Computed values

At the HSE06 level, KS2Tm (#166) (remark: 4f levels left out) shows a computed E_g of 3.3 eV.
According to r2SCAN, S8Ta5 (#194) has a computed E_g of 0.0 eV.
According to HSE06, Cs8Ga27Sb19 (#146) has a computed E_g of 0.9 eV.
At the HSE06 level, zinc-blende GeC (F-43m) shows a computed E_g of 2.4 eV.
According to HSE06, Cs2SnGe (I-4c2) has a computed E_g of 1.3 eV.
According to r2SCAN+rVV10, Cs3Rb6Re12SeTe29Tl3 (#146) has a computed E_g of 1.1 eV.
According to r2SCAN, ordered CuIn1.5Ga0.5 (#115) has a computed E_g of 0.0 eV.
At the G0W0 with spin-orbit coupling level, F2Hg (#136) shows a computed E_g of 3.7 eV.
According to DD-RSH-CAM with r2SCAN's spin-orbit coupling, Cs28HgZn7P14 (R-3) has a computed E_g of 2.1 eV.
At the r2SCAN+rVV10 level, La3Bi2Te3 (I4/mmm) shows a computed E_g of 0.0 eV.
According to r2SCAN+U, RhVO4 (Cm) (no spin) has a computed E_g of 0.4 eV.
At the HSE06 level, ordered Mg2.75Hg0.25As2 (#5) shows a computed E_g of 1.7 eV.
At the r2SCAN+rVV10 level, As3KSi3 (#31) shows a computed E_g of 1.1 eV.
According to HSE06, As2Rb2Zr (#115) has a computed E_g of 1.2 eV.
At the r2SCAN level, Ge2SbAsSe2 (P3m1) shows a computed E_g of 0.0 eV.
According to r2SCAN, BeMg3S4 (#31) has a computed E_g of 4.4 eV.
At the r2SCAN+U level, BaCr2O7Si2 (#62) shows a computed E_g of 3.1 eV.
At the HSE06 level, BaLi2S4Si (#121) shows a computed E_g of 3.7 eV.
According to DD-r2SCANH with spin-orbit coupling, AlAsO6Pb (#149) has a computed E_g of 2.5 eV.
At the HSE06 level, 2H-WTe2 (P63/mmc) shows a computed E_g of 1.4 eV. When WTe2 (1T' monolayer, Pmn21) is measured, the band gap is 0.06 eV (monolayer, film, ARPES).
According to HSE06, As9CaCo5FeNa2Ti3W3 (#8) has a computed E_g of 1.0 eV.
According to r2SCAN, C4Si5 (#141) (spin polarisation off) has a computed E_g of 0.0 eV.
According to HSE06, FeMnSiV (#216) has a computed E_g of 0.8 eV.
According to HSE06, As4Ga2MgSi (#121) has a computed E_g of 1.6 eV.